Simulation summary

Within r²SCAN, pyrochlore gadolinium zirconate is found to have a B0 of 177 GPa. Experimentally, it has a bulk modulus of 178 GPa (pyrochlore).
GdTe3 [Cmcm] was studied in r2SCAN+rVV10, where its heat of formation equals -1.09 eV per atom. In the lab, it shows a formation enthalpy of -385.9 kJ/mol (298 K, EMF of concentration cells against a GdTe electrode).
Ag2ZnSnTe3S [Cm, #8] was studied in HSEsol, where its calculated direct band gap equals 0.46 eV, its calculated fundamental gap including spin–orbit effects equals 0.35 eV, its ρ_calc equals 5.90 g/cm3 and its energy above the convex hull of competing phases equals 70 meV atom⁻¹.
Na2CdCl4 [Pbam, #55] was studied in r²SCAN, where its ρ_calc equals 3.02 g/cm3, its energy above the convex hull of competing phases equals 5 meV atom⁻¹ and its cohesion energy equals 2.99 eV per atom.
Sn3SiO8 [P3221, #154] was studied in r²SCAN, where its cell volume per atom equals 15.6 Å³ per atom.
sanmartinite (zinc tungstate) was studied in evGW0, where its calculated band gap equals 4.89 eV.
Within r²SCAN, He2Ba2CuScO4 [P4/mmm, #123] is found to have a B0 of 89 GPa.
MnPd2Al4 [R-3m, #166] was studied in r²SCAN, where its cell volume per atom equals 15.4 Å³ per atom.
Zr3CoSi3 [C2/m, #12] was studied in r²SCAN, where its maximum local moment m_max equals 0.92 Bohr magnetons, its magnetization equals 0.00 T, its abs((N_↑ − N_↓)/(N_↑ + N_↓)) at EF equals 0.00 % and its E(lowest non-FM order) − E(FM) equals -13 meV per magnetic atom.
Within r²SCAN, Sc2NbNi9 [P4/mmm, #123] is found to have a shear modulus G of 89 GPa and a Young's modulus of 230 GPa.
RbDySe4 [P4/nbm, #125] was studied in r2SCAN+rVV10 (remark: 4f moments left out), where its magnetic moment per atom equals 0.00 μB/atom.
Within r²SCAN, RbLuO2 [R-3m] is found to have a ρ_calc of 7.47 g/cm3, an energy above the convex hull of competing phases of -98 meV atom⁻¹ and a cohesion energy of 5.64 eV per atom. Experiment gives it a density of 7.6 g/cm³.
FeCo2Al4 [I4/mmm, #139] was studied in r²SCAN, where its ρ_calc equals 5.13 g/cm3, its energy above the convex hull of competing phases equals 91 meV atom⁻¹, its cohesion energy equals 4.39 eV per atom and its N(EF) equals 0.21 per eV per atom.
Within r2SCAN+rVV10, zircon-type lutetium orthovanadate(100) surface is found to have a valence band maximum below the vacuum level of 7.69 eV.
Within r²SCAN, Tl2Cu2SnTe4(120) surface [Fmm2, #42] is found to have a surface energy of 0.23 J/m^2.
orthorhombic GdTiO3 was studied in r²SCAN, where its ρ_calc equals 7.16 g/cm3, its energy above the convex hull of competing phases equals 2 meV atom⁻¹ and its cohesion energy equals 6.94 eV per atom.
Within r²SCAN, Hf15Ti16MnAl16 [P-3m1, #164] (spin-unpolarized) is found to have a cell volume per atom of 17.8 Å³ per atom.
Au2Al [Pnnm, #58] was studied in r²SCAN, where its ρ_calc equals 14.19 g/cm3, its energy above the convex hull of competing phases equals 9 meV atom⁻¹, its cohesion energy equals 3.79 eV per atom and its N(EF) equals 0.24 per eV per atom.
Mg2CdS3 [Cmc21, #36] was studied in HSE, where its calculated direct band gap equals 3.69 eV and its calculated fundamental gap including spin–orbit effects equals 3.67 eV.
Within r2SCAN+rVV10, Hg2In2Te(0001) surface [R-3m, #166] is found to have a surface energy of 0.58 J/m^2.
Within r2SCAN+rVV10, Y2Cu2Ag(010) surface [Cmmm, #65] is found to have a vacuum work function of 3.82 eV.
Within r2SCAN+rVV10, alpha-potassium hydrogen difluoride [I4/mcm, #140] is found to have a heat of formation of -2.47 eV per atom. When it is measured, the formation enthalpy is -927.7 kJ/mol (298.15 K).
Within r2SCAN with the RPA's correction, a neutral vacancy on the O sublattice (V_O) in HfMoO4 [Cmmm, #65] is found to have a RPA-corrected E_f(V_O) of 5.63 eV.
Within r²SCAN, Pd3Se4 [Fd-3m, #227] is found to have a magnetic moment per atom of 0.00 μB/atom.
TiW3B4 [Pmm2, #25] was studied in r²SCAN, where its magnetic moment per atom equals 0.00 μB/atom.
TiNiSb [F-43m] was studied in r²SCAN, where its magnetic moment per atom equals 0.00 μB/atom.
SO2 [Aea2] was studied in r2SCAN+rVV10, where its shear modulus G equals 6 GPa and its Young's modulus equals 16 GPa.
L12-ordered CoPt3(111) surface was studied in RPBE, where its ΔE_C (RPBE) equals 2.127 eV, its DFT-RPBE CH3 adsorption energy equals 0.74 eV and its RPBE adsorption energy difference ΔE_C − ΔE_CH3 equals 1.38 eV.
Ti8O2N3 [C2/m, #12] was studied in r²SCAN, where its r²SCAN ΔE_ads(F) equals -2.641 eV.
Within HSE06 with spin-orbit coupling where it matters, at 300 K, Ge8Te7S [R3m, #160] is found to have a m*_DOS,h (HSE06) of 1.03 m_e.
alpha-BaHf(PO4)2 was studied in r²SCAN, where its B0 equals 63 GPa.
YSn2 [Cmcm, #63] was studied in GGA-PBEsol, where its cell volume per atom equals 25.3 Å³ per atom.